Calculated properties

DFT-LDA gives the cesium ytterbium chloride Cs2YbCl4 (I4/mmm) (at 4.5 GPa) a volume per atom of 28 Å3/atom.
In the lab, KAgO (I-4m2) shows a volume of 22.20 Å³/atom (diffraction). HSE gives the potassium silver oxide KAgO (P4/nmm) a volume per atom of 17 Å3/atom.
r²SCAN-L gives the Nb-Mo-Ru compound Nb2MoRu9 (P-3m1) a volume per atom of 15 Å3/atom.
r²SCAN+SOC gives the niobium titanium carbide Nb2TiC3 (Immm) a volume per atom of 11 Å3/atom.
As measured, NaNCO (R3m) has a volume of 13.93 Å³/atom (diffraction). GGA-PBEsol gives NaNCO (R3m) a volume per atom of 14 Å3/atom.
HSE gives Hg7Se6Te (R3m) a volume per atom of 30 Å3/atom.
PET-OMAD-S (machine-learned potential) predicts that the Pd-Ag compound Pd3Ag (Pmm2) has a volume per atom of 15 Å3/atom.
GGA-PBEsol predicts that wolframite-type NiMoO4 (+1% biaxial strain in the (010) plane) (remark: not the ground state) has a volume per atom of 10 Å3/atom.